First-principles data

Fe₃Mn₃CaP₄ (P-6m2) by GGA-PBE => V/N 12.4 Å3/atom
InRhNiMg (F-43m) by r²SCAN => V/N 15.0 Å3/atom
PtSeS (P3m1) by r2SCAN+rVV10 => ρ 8.56 g cm⁻³, decomposition energy (negative if stable) 11 meV/atom
VMgO₃ (P-1) by r2SCAN+rVV10 => V/N 9.9 Å3/atom; vs expt.: VMgO3 (Cmmm): volume 13.88 Å³/atom (diffraction)
WCoF₆ (R-3) by r2SCAN+U => maximum magnetic moment on an individual atom 2.64 Bohr magnetons, energy change from FM to the most stable non-FM ordering -29 meV per magnetic atom
YOsSi (Pnma) by r²SCAN => formation enthalpy -0.73 eV/atom
Tl2BaPbSe4 (I222) by r2SCAN+rVV10 => formation enthalpy -0.91 eV/atom
CaLi₂B₂O₅ (P2₁/m) by r²SCAN => formation enthalpy -2.68 eV/atom